Crystal & Symmetry & lab value & Functional & Resistivity at 300 K [μΩ cm] \\
\hline
LaCl2 & I4/mmm & - & r2SCAN meta-GGA & 35.6 \\
Pd5AgP & P4/mmm & - & GGA-PBEsol & 9.4 \\
B2 RhAl & Pm-3m & - & r2SCAN meta-GGA & 4.2 \\
LaCuSb$_2$ & P4/nmm & - & r2SCAN meta-GGA & 41.7 \\
LaTiSi$_3$ & P6$_3$/mmc & - & r2SCAN meta-GGA & 24.3 \\
Lu$_3$As$_2$Te & P6$_3$/mmc & - & r2SCAN meta-GGA & 21.0 \\
ScGaAl$_2$ & P4/mmm & - & r2SCAN meta-GGA & 7.8 \\
BaPdGe & P213 & - & r2SCAN meta-GGA & 47.9 \\
SrCo2GeSi & I4mm & - & GGA-PBEsol & 17.4 \\
LuAuGe & P63mc & resistivity 90 μΩ cm (polycrystal, 300 K) & GGA-PBEsol & 69.1 \\
SrPd$_2$As$_2$ & I4/mmm & resistivity 20 μΩ cm (in the basal plane, 300 K, four-probe ac) & GGA-PBEsol & 28.4 \\
Y$_2$Pt$_3$Ga & R$\bar{3}$m & - & GGA-PBEsol & 18.5 \\
Hf$_3$Te$_2$ & I4/mmm & - & r2SCAN meta-GGA & 61.4 \\
HfCuSi$_2$ & P4/nmm & - & GGA-PBEsol & 19.6 \\
BaIr$_2$P$_2$ & I4/mmm & - & r2SCAN meta-GGA & 37.3 \\
LiCa$_4$Rh$_3$H$_{12}$ & Im$\bar{3}$m & - & r2SCAN meta-GGA & 7.2 \\
Zr$_2$Zn$_3$Ga$_3$ & Fmmm & - & r2SCAN meta-GGA & 10.6 \\
LaYON & R3m & - & r2SCAN meta-GGA & 35.6 \\
NiH & P6$_3$/mmc & - & r2SCAN meta-GGA & 5.6 \\
HfZr$_2$N$_3$ & I4/mmm & - & GGA-PBEsol & 13.4 \\
SrNiN & P4$_2$/mmc & - & GGA-PBEsol & 4.8 \\
Mg$_2$RhPt & Fm$\bar{3}$m & - & r2SCAN meta-GGA & 3.6 \\
ZrCuSiP & P4/nmm & - & r2SCAN meta-GGA & 15.8 \\
ZrNi$_2$Al$_5$ & I4/mmm & - & r2SCAN meta-GGA & 14.0 \\